[r2SCAN] scandium tungsten rhenium boride ScW2Re2B5 (No. 63): shear modulus = 193 GPa, Young's modulus = 480 GPa
[r2SCANh] hafnium zirconium oxide HfZr2O6 (No. 12): calculated least direct gap = 5.12 eV, density = 7.28 g/cm³, energy above competing phases = 86 meV/atom
[r2SCAN] Sm3InN (Pm-3m): density = 7.98 g/cm³, energy above competing phases = -115 meV/atom, states at Fermi level = 0.36 per eV per atom
[rev-vdW-DF2] GeBrCl (No. 31): net magnetic moment = 0.00 μB/atom
[PBE] vanadium silicide VSi (No. 141): net magnetic moment = 0.00 μB/atom
[r2SCAN+rVV10] lanthanum bismuth telluride LaBiTe3 (No. 160): formation energy = -0.98 eV/atom
[r2SCAN+U] calcium chromium oxide CaCrO2 (No. 123): volume = 12.1 Å³/atom
[r2SCAN+rVV10] elpasolite Cs2NaScBr6 (Fm-3m): bulk modulus = 22 GPa
[HSE06] Ge3HS5Cl (No. 1): calculated band gap = 4.06 eV
[r2SCAN] potassium rhodium telluride K2RhTe2 (No. 71) (remark: the magnetic order is undecided): net magnetic moment = 0.20 μB/atom
[r2SCAN+rVV10] Hf3Se2S4 (No. 164): net magnetic moment = 0.00 μB/atom
[r2SCAN+U] thorium vanadium oxide ThV2O7 (No. 194): volume = 23.0 Å³/atom; vs experimental value: ThV2O7 (Pna21): volume 14.23 Å³/atom (293 K, diffraction)
[r2SCAN+rVV10] OsO2F (No. 15): calculated band gap = 0.00 eV
[r2SCAN+U] lithium iron fluoride Li2FeF4 (No. 76): formation energy = -2.88 eV/atom
[HSE06] Mg2PN3 (No. 36): calculated least direct gap = 5.80 eV, density = 3.13 g/cm³
[r2SCAN+rVV10] lead titanium oxide PbTiO3 (No. 148): density = 6.62 g/cm³, energy above competing phases = 47 meV/atom, cohesive energy = 5.87 eV/atom; vs experimental value: PbTiO3 (P4mm): density 7.72 g/cm³ (ceramic)
[r2SCAN] Th-Sn compound Th5Sn4 (No. 193): density = 10.08 g/cm³, energy above competing phases = -41 meV/atom, cohesive energy = 5.41 eV/atom, states at Fermi level = 0.67 per eV per atom
[HSE06] Cs2CaO4 (No. 141): calculated least direct gap = 2.97 eV
[r2SCAN] CsAsO3 (C2221): volume = 20.9 Å³/atom
[HSE06] lithium gallium sulfide LiGaS2 (No. 33): calculated least direct gap = 4.25 eV; vs experimental value: band gap 4.15 eV (orthorhombic Pna21, single crystal, optical absorption)
[r2SCAN+rVV10] ArNiF4 (P21/c), no spin: volume = 14.9 Å³/atom
[r2SCAN] lithium yttrium tungsten oxide LiYW2O8 (No. 13): formation energy = -2.75 eV/atom
[r2SCAN] Mn2BeSi3 (I41md): density = 5.35 g/cm³, cohesive energy = 4.32 eV/atom
[r2SCAN+U] barium iron oxide BaFe2O4 (No. 5): density = 4.55 g/cm³, energy above competing phases = -36 meV/atom; vs experimental value: BaFe2O4 (hexagonal, P63/mmc): density 4.78 g/cm³ (298 K, X-ray)
[HSEsol] BaCsPS4 (No. 62): volume = 28.1 Å³/atom
[HSEsol] cesium titanium oxide Cs2Ti2O5 (No. 12): formation energy = -2.83 eV/atom
[r2SCAN] Sr3Cr2Re2O12 (R3m): formation energy = -2.48 eV/atom
[r2SCAN+U] manganese fluoride MnF2 (No. 137): volume = 11.7 Å³/atom; vs experimental value: MnF2 (P42/mnm): volume 13.11 Å³/atom (diffraction)
[r2SCAN+U+rVV10] thallium vanadium molybdenum bromide TlVMoBr6 (No. 8): density = 4.83 g/cm³, energy above competing phases = 40 meV/atom
[PBEsol, quasi-harmonic to first order] LiSc2CoSi2 (P-62m): mean linear thermal expansion at 300 K by PBEsol = 11.2 10⁻⁶/K, mean linear thermal expansion from 300 to 1000 K by PBEsol = 12.5 10⁻⁶/K, mean Grüneisen parameter at 300 K by PBEsol = 1.40, thermal expansion along a at 300 K by PBEsol = 12.7 10⁻⁶/K, thermal expansion along b at 300 K by PBEsol = 12.7 10⁻⁶/K, thermal expansion along c at 300 K by PBEsol = 8.3 10⁻⁶/K
[r2SCAN] Sc3RuC4 (Immm): bulk modulus = 193 GPa
[HSE06] Mn3Pr4GeO12 (No. 2) (remark: 4f levels left out): calculated least direct gap = 1.91 eV